A neutral Al antisite on the Se site (AlSe) in rhombohedral TlAlSSe (R3m) (28-atom cell) was studied in GGA-PBEsol, where its mean outward shift of the defect site's first shell of neighbours equals 0.176 Å and its largest shift of a host atom equals 0.180 Å.

Within PET-OMAD-S (machine-learned potential), monoclinic TiTa<sub>2</sub>Al<sub>9</sub> (C2/m) is found to have a bulk modulus of 115 GPa.

Within DFT-LDA, orthorhombic Ti<sub>4</sub>TaMo<sub>2</sub>Al<sub>9</sub> (Pmmm) is found to have a density of 5.535 g/cm³, a mean distance to the nearest neighbour of 2.732 Å, a lattice constant a of 5.495 Å, a lattice constant b of 5.500 Å, a lattice constant c of 8.011 Å and a mean distance from Mo to its 12 nearest neighbours of 2.772 Å.

Within r2SCAN meta-GGA, orthorhombic HfGe<sub>2</sub> (Cmcm) is found to have a density of states within about 0.2 eV of the Fermi level of 0.263 states/eV per atom.

A neutral O interstitial (O<sub>i</sub>) in orthorhombic SnGeSi<sub>2</sub>O<sub>8</sub> (Cmm2) (24-atom cell, from the pure elements) was studied in GGA-PBEsol, where its formation energy equals 2.64 eV.

monoclinic ordered Si<sub>1.5</sub>Ge<sub>0.5</sub>C(100) surface (C2) (14.9 Å film) was studied in HSE06@PBE, where its calculated smallest direct gap equals 0.748 eV.

Within HSE06+D3(BJ), monoclinic TlAlPAs(010) surface (Pm) (10.4 Å film) is found to have a calculated smallest direct gap of 1.493 eV.

Pb substituting for Bi in Mn2SbBi (P-6m2) (12.5% Pb) was studied in GGA-PBE, where its lattice constant a equals 4.191 Å, its lattice constant c equals 5.716 Å, its mean distance from the doped site to its 6 nearest neighbours equals 2.833 Å and its change in volume per atom equals -0.457 %.

cubic Pt (Fm-3m) was studied in EAM (force field), where its volume equals 15.1 Å³ per atom. Experiment gives it a volume of 15.09 Å³/atom (diffraction).

A freestanding sheet of hexagonal WS<sub>2</sub> (P6<sub>3</sub>/mmc) (1 layer) was studied in GLLB-SC, where its calculated band gap equals 2.57 eV. Measurements on WS2 (monolayer, P63/mmc) find an optical gap of 2.01 eV (monolayer, 295 K, photoluminescence).

Within r2SCAN meta-GGA, trigonal GeS<sub>2</sub>(10-10) surface (P3<sub>2</sub>21) (11.5 Å film) is found to have an ionization potential of 6.43 eV.

BaSrTi2O6 (Imm2) was studied in GGA-PBE, where its calculated band gap equals 2.17 eV. Experimentally, Ba0.5Sr0.5TiO3 (alloy, Pm-3m) has an optical gap of 3.05 eV (film, spin-coated at 5500 rpm on Si, annealed at 850 C, Tauc plot from reflectance).

A freestanding sheet of orthorhombic BaZrTe<sub>6</sub> (Amm2) (1 layer) was studied in r2SCAN meta-GGA, where its density of states within about 0.2 eV of the Fermi level equals 0.346 states/eV per atom.

body-centered cubic V(110) surface (12.7 Å film) was studied in WC (remark: doubtful: it includes the strain energy of another functional's geometry), where its surface energy equals 2.59 J/m². In experiments on V (bcc, Im-3m), the mean surface energy is 2.5 J/m².

Within WC, face-centered cubic Pd(111) surface (13.4 Å film) is found to have a density of states within about 0.2 eV of the Fermi level of 2.176 states/eV per atom.

Within r2SCAN meta-GGA, the (100) surface of BaFe2P2O8 (P-1) (12.1 Å film) is found to have a net magnetic moment of 0.62 μB per atom.